Within DD-PBE0, tetragonal Ba2InO3F (#129) ((001)-plane biaxial strain: -2%) is found to have a calculated E_gap of 4.73 eV. When unstrained Ba2InO3F (P4/nmm) is measured, the band gap is 4.28 eV (powder, diffuse reflectance).

Within HISS, orthorhombic strontium iridium platinum nitride Sr2IrPtN2 (#47) is found to have a calculated E_gap of 0.00 eV.